formula, symmetry, system, method, cell volume per atom [A^3/atom], lab value
ceria (CeO₂), -, +1% (001) biaxial strain, PBE+D3, 13.6, unstrained CeO2 (Fm-3m): volume = 13.20 Å³/atom (diffraction)
GeIn₂O₇Si, Cm, uniaxially strained by -1.6% along [001], MACE-MPA-0 (machine-learned potential), 12.9, -
CuVP2S6, C2, -, DFT (LDA), 17.7, -
zirconium titanium palladium silicide (Zr₂TiPdSi₄), Pm, uniaxially strained by +1.5% along [001], MACE-MPA-0 (machine-learned potential), 16.1, -
hafnium molybdenum nitride (HfMoN₂), P3̄m1, -0.8% (112̄0) biaxial strain, DFT-r2SCAN, 10.8, -
hexagonal Si₂W, -, +2.4% (0001) biaxial strain, DFT-PBE, 14.1, unstrained Si2W (I4/mmm): volume = 13.48 Å³/atom (diffraction)
silver aluminum antimonide (Ag₆AlSb), Pmm2, uniaxially strained by -1% along [010], DFT-PBE, 18.5, -
ThCr2Si2-type As₂BaRu₂, I4/mmm, -2.25% (001) biaxial strain, PET-MAD-S 1.6 (machine-learned potential), 21.0, -